crystal	space group	system	functional	atomic volume [Å^3/atom]	measured
Sc6WO12	No. 148	at 1.5 GPa	DFT-PBEsol	11.1	Sc6WO12 (R-3) at ambient pressure: volume = 11.64 Å³/atom (diffraction)